{"compound": "rhombohedral Sr3Gd4O9", "space_group": "R3, no. 146", "method": "DFT (r2SCAN)", "hole eff. mass (ab plane) [m0]": 6.5, "m*h,∥c [m0]": 2.7}
{"compound": "orthorhombic Ca3Cu2Al9", "space_group": "Immm, no. 71", "method": "DFT (r2SCAN)", "Cu 3d orbital occupancy per atom": 9.7, "DOS-weighted average of E − EF over occupied Cu 3d states [eV]": -3.69, "Al 3p orbital occupancy per atom": 2.5, "DOS-weighted average of E − EF over occupied Al 3p states [eV]": -2.99}
{"compound": "cubic Cs2PaUSe6", "space_group": "Fm-3m, no. 225", "method": "r2SCAN+rVV10", "U 5f orbital occupancy per atom": 2.9, "occupied U 5f band centre relative to the VBM [eV]": -1.19, "Se 4p orbital occupancy per atom": 4.4, "occupied Se 4p band centre relative to the VBM [eV]": -2.05}
{"compound": "C12H28N6NiS2", "space_group": "P-1", "method": "r2SCAN+rVV10", "K/G": 2.13, "longitudinal sound velocity [km/s]": 3.58, "transverse sound velocity [km/s]": 1.93, "average sound speed v_avg [km/s]": 2.15, "Debye characteristic temperature [K]": 314, "minimal lattice thermal conductivity (k_min) [W/m·K]": 0.99}
{"compound": "hexagonal Ta2Ni3Ge", "space_group": "P6_3/mmc, no. 194", "method": "DFT (r2SCAN)", "Ta-5d N(EF) per eV per Ta atom": 0.74, "Ni-3d N(EF) per eV per Ni atom": 0.35, "Ge-4s N(EF) per eV per Ge atom": 0.022, "Ge-4p N(EF) per eV per Ge atom": 0.13}
{"compound": "rhombohedral Rb3Np3VS8", "space_group": "R-3m, no. 166", "method": "r2SCAN+rVV10", "effective density of states in the valence band at 300 K [cm^-3]": 3.1e+20, "energy offset ΔE to the next same-spin valence band [eV]": 0.00, "energy offset to the valence-band maximum of the other spin channel [eV]": 1.69}
{"compound": "tetragonal CaSO4", "space_group": "I4_1/a, no. 88", "method": "DFT (r2SCAN)", "cell volume per atom [A^3/atom]": 11.4, "experiment": "CaSO4 (Cmcm): volume 12.72 Å³/atom (diffraction)"}
{"compound": "orthorhombic Sr3CoTaO7", "space_group": "Fmm2, no. 42", "method": "r2SCAN+U", "Bader partial charge averaged over Sr sites [e]": 1.61, "Bader partial charge averaged over Co sites [e]": 1.68, "Bader partial charge averaged over Ta sites [e]": 3.00, "Bader partial charge averaged over O sites [e]": -1.36}
{"compound": "tetragonal Rh2CrGe", "space_group": "I4/mmm, no. 139", "method": "DFT (r2SCAN)", "average interband contribution to Im(ε) in the 800–2500 nm range": 24}
{"compound": "trigonal BaBiAsO6", "space_group": "P312, no. 149", "method": "r2SCAN shifted to the HSE06 gap", "ordinary refractive index at 589 nm": 2.05, "index of refraction along c at a wavelength of 589 nm": 1.91}
{"compound": "benitoite-type KMgP3O9", "method": "GW (G₀W₀@r2SCAN)", "calculated bandgap energy [eV]": 8.91}
{"compound": "orthorhombic LaPtZnGa2", "space_group": "Imm2, no. 44", "method": "DFT (r2SCAN)", "density of states at the Fermi level with spin-orbit coupling [per eV per atom]": 0.44}
{"compound": "tetragonal Ag2MgGeS4", "space_group": "I-4, no. 82", "method": "DFT (r2SCAN)", "K0 [GPa]": 60}
{"compound": "monoclinic Cu2Ga2SeS3", "space_group": "C2, no. 5", "method": "DFT (r2SCAN)", "me* (8° from a*) [m0]": 0.16, "electron effective mass along the b axis [m0]": 0.17, "electron effective mass me* at 8° from c [m0]": 0.17}
{"compound": "trigonal MgInIO6", "space_group": "P-31c, no. 163", "method": "DFT (r2SCAN)", "EFG Vzz (Mg) [×10²¹ V/m²]": 0.29, "(Vxx − Vyy)/Vzz at the Mg site": 0.00, "absolute value of the nuclear quadrupole coupling constant of magnesium [MHz]": 1.40, "max. NQR freq. (Mg) [MHz]": 0.420, "EFG Vzz (In) [×10²¹ V/m²]": 8.70, "(Vxx − Vyy)/Vzz at the In site": 0.00}
{"compound": "tetragonal Ti5FeIr4", "space_group": "P4/mmm, no. 123", "method": "DFT (r2SCAN)", "lightness (L*)": 79, "CIELAB red-green coordinate a*": -1, "CIELAB b*": 2, "chroma (C*ab)": 2}